DFT results

| Formula | Space group | Case | expt. | Functional | Theoretical electronic band gap [eV] |
|---|---|---|---|---|---|
| tetragonal LuNi2B2C | I4/mmm | (110) biaxial strain, ε∥ = +1%, ε⊥ = 0 | unstrained LuNi2B2C (I4/mmm): band gap = 0 eV (a metal, no gap) | PBE | 0.00 |